First-principles data

BaGaNbO5 (space group C2/c) | vdW-DF-cx | theoretical band gap: 2.87 eV
YTi2Rh3 (space group P4/mmm), cell parameters taken from YHf2Rh3 | DFT (PBEsol) (remark: doubtful) | density of states within about 0.2 eV of the Fermi level: 0.869 states/eV per atom
TiMoInC (space group P63mc) | DFT (PBEsol) | volume: 14.3 Å³/atom
WInAl2 (space group I4/mmm) | DFT (PBEsol) | lowest optical phonon at the zone centre (negative if imaginary): 87.29 cm⁻¹
PtNiSi (space group P3m1), uniaxial strain ε = +2.4% along [1-100] | MACE-MPA-0 (machine-learned potential) | volume: 13.8 Å³/atom
chalcopyrite silver aluminum diselenide (space group I-42d), uniaxial strain ε = +1% along [100] | hybrid DFT (HSE06) | theoretical band gap: 2.31 eV [observed: unstrained AgAlSe2 (I-42d): band gap = 2.55 eV]
Ag4CuAl5 (space group P4/mmm) | DFT (r2SCAN) | density: 6.620 g/cm³ | mean distance to the nearest neighbour: 2.767 Å | lattice constant a: 2.856 Å | lattice constant c: 19.37 Å | mean distance from the Ag site to its first shell of neighbours: 2.946 Å
TaB3 (space group C2/m) | HSE03+SOC | theoretical band gap: 0.00 eV